Compound	Symmetry	Case	Theory	Remark	Result	observed
NbScP2	R3m	-	HSE06 hybrid DFT	-	calculated band gap 0.00 eV	-
SnBaSeO6	P312	-	PBEsol+D3(BJ)	-	CBM effective mass 0.58 mₑ	-
CdSrBaAs2	Cmc21	-	PET-OMAD-S+D3(BJ) (machine-learned potential)	-	Voigt–Reuss–Hill shear modulus 26.36 GPa; Hill-averaged Young's modulus 65.83 GPa; VRH Poisson's ratio 0.249; polycrystalline P-wave velocity 3.690 km s⁻¹; transverse elastic wave velocity in the polycrystal 2.134 km s⁻¹; Debye temperature Θ_D from the average sound velocity 232.4 K	-
SnSrH6	Fm-3m	-	SevenNet-0 (machine-learned potential)	-	compression modulus 23 GPa	-
Ti2CdN	Cmcm	-	r²SCAN+rVV10	-	cell volume per atom 13.9 Å^3/atom	-
ZnS	R3m	on the lattice of ZnSe	DFT (PBEsol)	-	lowest optical phonon frequency at Γ (imaginary shown as negative) 58.56 cm-1; average electronic part of the relative permittivity 6.242; static refractive index n(0) averaged over directions 2.498; optical anisotropy Δn (n_e − n_o) 0.009	unstrained ZnS (phase not stated): electronic permittivity 5.13 (square of refractive index); unstrained ZnS (wurtzite, P63mc): size of the birefringence 0.02; unstrained ZnS (zincblende, F-43m): refractive index 2.4 (300 K)
BiAg3Te4	I4/mmm	-	r²SCAN+SOC	-	cell volume per atom 27.4 Å^3/atom	-
KAgSO4	I-4	-	HSE06 hybrid DFT	-	cell volume per atom 19.4 Å^3/atom	-
tetragonal BaO2	I4/mmm	+4.5% shear strain between [001] and [110]	OFR2	-	elastic strain energy 3.137 meV per atom; shear component of the stress tensor 1.388 GPa	-
InAl2P2Sb	P3m1	-	r2SCAN meta-GGA	doubtful	average lattice thermal conductivity at room temperature 13.34 W m⁻¹ K⁻¹; κ_L (⊥ c, 300 K) 17.24 W m⁻¹ K⁻¹; lattice contribution to the c-axis thermal conductivity at room temperature 5.549 W m⁻¹ K⁻¹; directionally averaged lattice thermal conductivity at room temperature without isotope scattering 13.37 W m⁻¹ K⁻¹	-
polar orthorhombic ZrO2	-	+3.6% shear strain between [001] and [010]	DFT-LDA	-	calculated band gap 3.74 eV	unstrained ZrO2 (phase not stated): band gap 5.8 eV
Al2BP2As	P3m1	+1% biaxial strain in the (0001) plane, other dimensions held	PET-MAD-S 1.6+D3(BJ) (machine-learned potential)	-	elastic strain energy 2.502 meV per atom; ⟨σ_∥⟩ (tension positive) 2.163 GPa	-
KSnSe2S	P-1	-	r2SCAN meta-GGA	-	density ρ 3.749 g cm⁻³; avg. NN distance r_NN 2.619 Å; a 6.943 Å; unit cell dimension b 6.984 Å; unit cell dimension c 7.897 Å; average S nearest-neighbor distance 2.104 Å	-
MoPt2-type Pt2W	-	-0.75% uniaxial strain along [100]	r2SCAN meta-GGA	-	calculated band gap 0.00 eV	-
InPO2	R-3m	-	r2SCAN meta-GGA	-	density ρ 5.317 g cm⁻³; avg. NN distance r_NN 2.018 Å; a 3.220 Å; unit cell dimension c 18.56 Å; average P-site bond length (2 nearest neighbors) 1.966 Å	-
TaWMoC3	R3	-	r²SCAN+SOC	-	E_f -0.24 eV atom⁻¹	-
SnNa2GeCl6	R3	-	vdW-DF	-	E_f -1.59 eV atom⁻¹	-
La4NAsSb2	P2/m	-	HSE06 hybrid DFT	-	E_f -1.34 eV atom⁻¹	-
ZnCuBa2Ge2	P-6m2	-	rSCAN	doubtful: it includes the strain energy of another functional's geometry	E_f -0.48 eV atom⁻¹	-
LaHSe2	P21/m	-	r2SCAN meta-GGA	doubtful	reciprocal of the direction-averaged inverse hole effective mass 0.600 mₑ	-
Au3Ti	Pm-3m	-	r2SCAN meta-GGA	-	E_f -0.15 eV atom⁻¹	-
AgPdCa2P2	P-6m2	on the lattice of Ca2PdCuP2	HSE06 hybrid DFT	-	calculated band gap 0.00 eV	-
Al3Ga3TeSe2S3	P31m	-	HSE06+D3(BJ)	-	calculated minimum direct band gap 2.222 eV	-
ε-FeSi	P213	-	PET-MAD-S 1.6 (machine-learned potential)	without LO-TO splitting	maximum zone-center phonon frequency (no LO-TO splitting) 467 cm-1	highest zone-centre phonon 436 cm⁻¹ (cubic B20, Raman scattering)